Simulation summary

Within r²SCAN, the point defect Pb_Ba in Ba2MnO6Ti in Fm-3m, #225 (1 out of 8) (remark: not the ground state; doubtful: it includes the strain energy of another functional's geometry) is found to have a substitution energy of 4.15 eV. The (0 0 1) surface of LiFeO2 (lithium iron(III) oxide) in I41/amd, #141 (4.1-Å-thick slab) was studied in PBEsol, where its surface energy equals 0.69 J/m². HfS4Sn in Imma, #74 was studied in PBEsol, where its lattice constant a equals 7.226 Å, its lattice constant b equals 7.295 Å and its lattice constant c equals 10.40 Å. Sn5S2Se3 in C2/m was studied in r2SCAN+rVV10, where its calculated gap between filled and empty levels equals 0.017 eV. Within PBE, CuInO2 (copper indium oxide) in P3m1, #156 is found to have a lattice constant a of 3.482 Å, a lattice constant c of 5.492 Å, a density of 6.057 g/cm³, a mean distance to the nearest neighbour of 2.089 Å and a shortest distance between two atoms of 2.038 Å. Within PBEsol, the (1 0 0) surface of Cu2Zn in I4/mmm, #139 (6.6-Å-thick slab) is found to have a surface energy of 1.70 J/m². An ultrathin sheet of β-indium monoselenide (2-layer-thick film) was studied in LDA, where its electron affinity equals 4.96 eV. In the lab, InSe (layered, R3m) shows an electron affinity of 4.45 eV (few layers). Within LDA, a sheet of Ga3Te2Se in Cm (2 layers) is found to have an electron affinity of 3.83 eV. Within HSE06, N2STi2 in Cmc21, #36 is found to have a calculated band gap of 2.15 eV. Within LDA, C2NbSi in P3m1, #156 is found to have a density of states within about 0.4 eV of the Fermi level of 0.365 states/eV per atom. The (1 1 0) surface of AlIrMnTa in F-43m, #216 (8.5-Å-thick slab) was studied in LDA (remark: doubtful), where its mean distance to the nearest neighbour equals 2.528 Å, its distance between the film's outermost nuclei equals 6.668 Å and its shortest distance between two atoms equals 2.456 Å. Within PBE, CrB-type strontium monosilicide is found to have a volume of 27.8 Å³ per atom. In experiments on SrSi (Cmcm), the volume is 27.64 Å³/atom (diffraction). Within PBEsol, HfMoSi2C4 in P3m1 is found to have a density of states within about 0.4 eV of the Fermi level of 0.284 states/eV per atom. Within r²SCAN, the (1 1 1) surface of cuprite-type silver oxide (8.3-Å-thick slab) is found to have an ionization potential of 5.17 eV. AsGa2InP2 in Imm2, #44 was studied in PW91, where its volume equals 24.0 Å³ per atom. A sheet of VCrO2Br2 was studied in PBE+rVV10L+U (remark: doubtful), where its net moment equals 0.83 μB per atom. The point defect B_C (site 3 of 6) in C6Si5Ta in P3m1, #156 (1 out of 24) was studied in r²SCAN, where its substitution energy equals 2.01 eV. Within AM05, Al3As2Sb in Imm2, #44 is found to have a calculated widest gap near the Fermi level of 1.086 eV and a calculated gap between filled and empty levels of 1.086 eV. A (001) film of Co (about 14 Å thick, with Rh for the outermost Co) was studied in PBEsol, where its work function equals 5.18 eV. A slab model of the (11-20) surface of CSi3 (~8 Å thick, outermost Si replaced by Sn) was studied in LDA, where its density of states within about 0.2 eV of the Fermi level equals 0.276 states/eV per atom. The (1 0 0) surface of AgTe2Y in P-421m, #113 (13.8-Å-thick slab) was studied in LDA (remark: doubtful: it includes the strain energy of another functional's geometry), where its surface energy equals 0.70 J/m². Within r²SCAN, the point defect B_C (site 5 of 5) in ordered Sn0.2Si0.8C in Cm, #8 (1 out of 15) (remark: doubtful: it includes the strain energy of another functional's geometry) is found to have a substitution energy of 1.95 eV. Within HSE06, GeSi11 in C2, #5 is found to have a calculated widest gap near the Fermi level of 1.268 eV and a calculated gap between filled and empty levels of 1.268 eV. Within mBJ, the point defect V_Al⁰ (site 3 of 4) in Al4In2NP5 in P1, #1 (24-atom supercell) (remark: doubtful) is found to have a net spin moment of the cell of 0.000 μB and a largest spin moment on one atom of 0.000 μB. TiMoC in I-4m2 was studied in LDA, where its density of states within about 0.2 eV of the Fermi level equals 0.597 states/eV per atom. An ultrathin sheet of ordered In0.5Ga0.5Se in P-3m1, #164 (3-layer-thick film) was studied in PET-OMat-S+D3(BJ) (machine-learned potential), where its cleavage energy equals 0.31 J/m². Within r²SCAN, the (1 0 0) surface of ordered Ta0.5Nb0.5N in Imm2, #44 (8.9-Å-thick slab) (remark: doubtful: it includes the strain energy of another functional's geometry) is found to have a surface energy of 3.29 J/m². Within PBEsol, the (0 1 0) surface of Ta2O5 (tantalum pentoxide) in Cmmm, #65 (13.0-Å-thick slab) is found to have an ionization potential of 5.64 eV. In4Ga4SbAs3Bi4 in R3m was studied in optB88-vdW (remark: doubtful: it includes the strain energy of another functional's geometry), where its energy of mixing from InGaSbBi and InGaAsBi in the R3m structure equals -2.361 meV/atom. GeO6Ti2 in C222, #21 was studied in PBEsol, where its mean electronic relative permittivity equals 3.234 and its long-wavelength refractive index (mean over directions) equals 1.798. Within PBEsol, the point defect V_Au⁰ in B20 AuBe (32-atom supercell) is found to have a density of states within about 0.4 eV of the Fermi level of 0.266 states/eV per atom. A slab model of the (010) surface of NaO2 (sodium superoxide) (~8 Å thick, outermost O replaced by C) was studied in r²SCAN, where its work function equals 3.08 eV.